Calculated properties

wurtzite GaP (No. 186), +1.5% biaxial strain in the (11-20) plane
functional: r²SCAN
lowest optical phonon at the zone centre (negative if imaginary): 85.46 cm⁻¹
mean lattice thermal conductivity at 300 K: 94.42 W/(m K)
lattice thermal conductivity across the c axis at 300 K: 97.57 W/(m K)
lattice thermal conductivity along the c axis at 300 K: 88.11 W/(m K)
mean lattice thermal conductivity at 300 K with a single isotope of each element: 102.6 W/(m K)
experiment: unstrained GaP (F-43m): thermal conductivity = 110 W/(m K) (300 K); unstrained GaP (zincblende, F-43m): thermal conductivity = 77 W/(m K) (298 K), thermal conductivity = 110 W/(m K) (298 K)

half-Heusler TaFeSb (F-43m), +0.8% biaxial strain in the (111) plane
functional: r²SCAN
lowest optical phonon at the zone centre (negative if imaginary): 177.7 cm⁻¹
mean lattice thermal conductivity at 300 K: 28.43 W/(m K)
lattice thermal conductivity across the c axis at 300 K: 28.41 W/(m K)
lattice thermal conductivity along the c axis at 300 K: 28.48 W/(m K)
mean lattice thermal conductivity at 300 K with a single isotope of each element: 28.70 W/(m K)
experiment: unstrained TaFeSb (F-43m): thermal conductivity = 8.8 W/(m K) (polycrystal, 295 K, laser flash)

TiVRu2Si4 (P4/mmm), on the lattice of TiVNi2Si4
functional: HSE
remark: doubtful
lowest optical phonon at the zone centre (negative if imaginary): -129.6 cm⁻¹

Mn5Si (Cmmm), at 2 GPa
functional: GGA-PBEsol
lowest optical phonon at the zone centre (negative if imaginary): 132.5 cm⁻¹

NbPt2 (I4/mmm)
functional: PET-OMAD-S (machine-learned potential)
lowest optical phonon at the zone centre (negative if imaginary): 109.9 cm⁻¹

Al (No. 191)
functional: SevenNet-0 (machine-learned potential)
lowest optical phonon at the zone centre (negative if imaginary): -65.14 cm⁻¹

cubic MgO2, +1.5% uniaxial strain along [001]
functional: WC
lowest optical phonon at the zone centre (negative if imaginary): 208.7 cm⁻¹

NiPtAl4 (No. 65)
functional: r²SCAN
lowest optical phonon at the zone centre (negative if imaginary): 92.90 cm⁻¹

RhNb (No. 123), +1.6% biaxial strain in the (100) plane
functional: r²SCAN
lowest optical phonon at the zone centre (negative if imaginary): 144.8 cm⁻¹

ilmenite-type PbCaO3 (No. 148)
functional: r²SCAN
lowest optical phonon at the zone centre (negative if imaginary): 102.6 cm⁻¹
mean electronic relative permittivity: 4.448
long-wavelength refractive index (mean over directions): 2.109
birefringence (extraordinary less ordinary index): -0.185

Mn3Si (Fm-3m), -3.6% uniaxial strain along [001]
functional: GGA-PBEsol
remark: doubtful
lowest optical phonon at the zone centre (negative if imaginary): 225.2 cm⁻¹

LaAgSb (P-6m2)
functional: r²SCAN
lowest optical phonon at the zone centre (negative if imaginary): 18.17 cm⁻¹